LaGaBi2 in P4/mmm
functional: r2SCAN+rVV10
atomic volume: 28 Å^3/atom
expt.: LaGaBi2 (P6/mmm): volume = 29.10 Å³/atom (295 K, diffraction)